Calculated properties

- orthorhombic NaCuSe (space group Cmme, #67): MACE-MPA-0 (machine-learned potential) (remark: doubtful: it relaxed to a cell whose proportions differ from the given one's by over 8%) volume 25.4 Å³/atom; vs experiment: NaCuSe (P4/nmm): volume = 19.11 Å³/atom (diffraction)
- trigonal CuGaOSe (space group P3m1, #156), at 5 GPa: r2SCAN volume 16.1 Å³/atom
- cubic PdNi₃S₄ (space group P4̄3m, #215): r2SCAN volume 16.3 Å³/atom
- Rh3Co4Ni (space group Pm): PBEsol volume 11.8 Å³/atom